compound; space group; theory; volume [Å³ per atom]; experimental value
Mn3CrS4; C2/c; r²SCAN; 16.8; -
orthorhombic BiCrSe3; #62; r2SCAN+rVV10; 23.8; -
orthorhombic Gd2AlSi2; #71; r²SCAN; 20.8; -
monoclinic Fe2Ge2O7; #12; r²SCAN; 11.6; -
Mg2CuAl3; P63/mmc; r²SCAN; 16.8; -
rhombohedral TlAsTe2; #166; r2SCAN+rVV10; 30.2; -
VNiP; P4/nmm; GGA-PBEsol; 11.4; -
Nd2O3; Pmma; r²SCAN; 15.6; Nd2O3 (P321): volume 15.35 Å³/atom (diffraction)
LiNi2TeO6; Pc; r²SCAN; 10.2; -
CrTiTaO6; Cm; r²SCAN; 10.7; -
tetragonal Sr2MnCuSi2; #129; r²SCAN; 22.6; -
SrAlPbH; P-3m1; r2SCANh; 23.2; -
tetragonal Hf6CoIn; #99; r²SCAN; 20.6; -
monoclinic Pb2ZnF6; #8; HSE; 15.1; -
monoclinic CuF2·2H2O; #12; r2SCAN+rVV10; 8.1; -
monoclinic sodium germanide; #15; r2SCAN+rVV10; 23.8; -
Co2MnF6; Cm; r2SCAN+U; 12.4; -
MoN; P-6m2; GGA-PBEsol; 9.8; MoN (P63mc): volume 10.01 Å³/atom (diffraction)
Cr3(PO4)2; C2; r2SCAN+U; 11.4; -
K3CoO3I; P63/m; r2SCAN+U+rVV10; 22.7; -
hexagonal ZrOsSi; #189; r²SCAN; 15.9; -
rhombohedral magnesium orthotellurate; #146; r²SCAN; 10.6; -
monoclinic ordered SrHf0.5Ti0.5O3; #14; r²SCAN; 12.8; -
monoclinic Y2MgGeO6; #14; GGA-PBE; 11.3; -